Calculated properties

Q: What does DFT (PBEsol) give for Sc2PBi in P63/mmc, no. 194 (biaxial ε_∥ = +0.5%, (11-20) plane)?
A: The minimum optical phonon frequency ω_min at the Γ point (imaginary modes negative) is 49.57 cm^-1.

Q: What does HSE03 give for NbCo2Pt in Fm-3m, no. 225?
A: The average volume per atom is 14 A^3/atom.

Q: What does WC give for Cu5Bi in C2/m, no. 12?
A: The density of states within about 0.2 eV of the Fermi energy is 0.292 states/eV per atom.

Q: What does vdW-DF3-opt1 give for Li2CdSnBr6 in R3?
A: The average volume per atom is 27 A^3/atom.

Task: estimate the DFT (PBEsol) result for Ga3Al4P6Bi in R3m.
Answer: compression modulus 76 GPa

Task: estimate the DFT (r2SCAN) result for AuPO4 (gold(III) phosphate) in I-4, no. 82 (with the lattice vectors of AuAsO4).
Answer: theoretical direct gap E_g,dir 1.917 eV

Q: What does AM05 give for InAl3SbAs3 in Pm, no. 6?
A: The theoretical band gap is 0.6 eV.

Q: What does DFT (r2SCAN) give for rock-salt strontia in Fm-3m, no. 225 (+1.5% [001] uniaxial strain)?
A: The average volume per atom is 17 A^3/atom.
Experiment gives unstrained SrO (Fm-3m) a volume of 17.18 Å³/atom (diffraction).

Task: estimate the revTPSS result for L21 MnCo2Sn.
Answer: magnetization M 1.3 μB per atom
When it is measured, the saturation moment per atom is 1.27 μB (saturation magnetisation).

Task: estimate the MACE-MPA-0 (machine-learned potential) result for BaLaPd6Au4 in Immm, no. 71.
Answer: minimum optical phonon frequency ω_min at the Γ point (imaginary modes negative) -30.94 cm^-1

Task: estimate the PET-MAD-S 1.6 (machine-learned potential) result for Ga4N3Sb in P3m1, no. 156 (with the lattice vectors of Ga4N3As) (remark: without LO-TO splitting).
Answer: highest-frequency Γ mode without LO–TO splitting 691 cm^-1

Task: estimate the B3PW91 result for Zn2SnSiSb2P2 in P1, no. 1.
Answer: theoretical band gap 1.6 eV

Q: What does HSE12 give for ScGe (scandium monogermanide) in P21/m, no. 11?
A: The density of states within about 0.4 eV of the Fermi energy is 0.354 states/eV per atom.

Q: What does PET-OMat-S (machine-learned potential) give for CaSc2Rh3 in P4/mmm, no. 123?
A: The heat of formation is -0.8 eV atom⁻¹.

Q: What does DFT-LDA give for Pt7Ni in Fm-3m, no. 225?
A: The density of states within about 0.2 eV of the Fermi energy is 1.767 states/eV per atom, the spin polarization near the Fermi level is -23.48 % and the highest spin magnetic moment among all atomic sites is 0.822 μ_B.

Task: estimate the DFT (PBEsol) result for BaSrSn2Te4 in P2/m, no. 10.
Answer: minimum optical phonon frequency ω_min at the Γ point (imaginary modes negative) 37.61 cm^-1

Task: estimate the LC-ωPBE result for Cs2PdF3Cl in Amm2, no. 38.
Answer: minimum optical phonon frequency ω_min at the Γ point (imaginary modes negative) 45.39 cm^-1

Q: What does AM05 give for chalcopyrite cadmium germanium arsenide in I-42d, no. 122?
A: The theoretical band gap is 0.0 eV.
Measurements on CdGeAs2 (I-42d) find a band gap of 0.53 eV (chalcopyrite, 298 K).

Q: What does DFT (PBEsol) give for Ca2Co3Zn in R-3m?
A: The density of states within about 0.2 eV of the Fermi energy is 0.734 states/eV per atom, the spin polarization near the Fermi level is -46.42 %, the Hill shear modulus is 37.71 GPa, the Young's modulus E in the Hill approximation is 99.27 GPa, the elastic stiffness c11 is 158.7 GPa and the elastic stiffness c12 is 79.10 GPa.

Task: estimate the DFT (PBEsol) result for wurtzite silicon carbide (biaxially strained by +2.4% in the (11-20) plane, cell otherwise fixed).
Answer: E(ε) − E(0) 20.65 meV/atom and mean biaxial stress (tension positive) 12.72 GPa

Q: What does DFT (r2SCAN) give for InGaB2As4 in Amm2, no. 38?
A: The crystal density is 5.467 g/cm3, the average nearest-neighbor distance is 2.241 Å, the unit-cell parameter a is 3.709 Å, the b is 7.442 Å, the unit-cell edge length c is 11.13 Å and the As-site bond distance averaged over the first neighbor shell is 2.303 Å.

Task: estimate the PET-OMat-S (machine-learned potential) result for CaCu2 in Imma (remark: without LO-TO splitting).
Answer: highest-frequency Γ mode without LO–TO splitting 206 cm^-1

Task: estimate the DFT (r2SCAN) result for TiPt6Pd in P4/mmm, no. 123 (biaxial ε_∥ = -2%, (001) plane).
Answer: strain perpendicular to the (001) plane 2.403 %

Task: estimate the SevenNet-0 (machine-learned potential) result for K2Ag2ThS4 in C2/m (-0.8% uniaxial strain along [100]).
Answer: minimum optical phonon frequency ω_min at the Γ point (imaginary modes negative) 51.02 cm^-1

Q: What does DFT (PBEsol) give for L21 MnCo2Ti?
A: The heat of formation is -0.3 eV atom⁻¹.

Q: What does DFT (PBEsol) give for BaZnGeSi2 in I-4m2?
A: The minimum optical phonon frequency ω_min at the Γ point (imaginary modes negative) is 105.5 cm^-1, the ρ_ph(300 K) in the ab plane is 23.08 μΩ-cm, the phonon contribution to the c-axis resistivity at 300 K is 240.2 μΩ-cm, the λ_e-ph is 0.666 and the mean free path of electrons at 300 K is 5.717 nm.

Task: estimate the DFT (r2SCAN) result for Ta2Ti2GeSi in P4mm.
Answer: density of states within about 0.2 eV of the Fermi energy 0.533 states/eV per atom

Task: estimate the PBE0 result for zinc-blende MgSe in F-43m (-2.25% biaxial strain in the (110) plane, other dimensions held).
Answer: theoretical direct gap E_g,dir 4.443 eV
In experiments on unstrained MgSe (zinc blende, F-43m), the band gap is 4.05 eV (300 K).

Task: estimate the DFT (r2SCAN) result for Sr4ZnAu in P4/mmm.
Answer: density of states within about 0.2 eV of the Fermi energy 1.349 states/eV per atom

Task: estimate the DFT (r2SCAN) result for Lu3TaN4 in Cmmm.
Answer: heat of formation -1.8 eV atom⁻¹

Q: What does r2SCAN+rVV10 give for HfMo2O8 (hafnium molybdate) in P-3m1, no. 164 (biaxial ε_∥ = -1.2%, (0001) plane) (remark: doubtful: it relaxed to a cell whose proportions differ from the given one's by over 8%)?
A: The E(ε) − E(0) is 0.764 meV/atom and the mean biaxial stress (tension positive) is -1.171 GPa.

Task: estimate the DFT (PBEsol) result for Zn2Mg2SeTe3 in R3m (-1% uniaxial strain along [11-20]).
Answer: minimum optical phonon frequency ω_min at the Γ point (imaginary modes negative) 27.76 cm^-1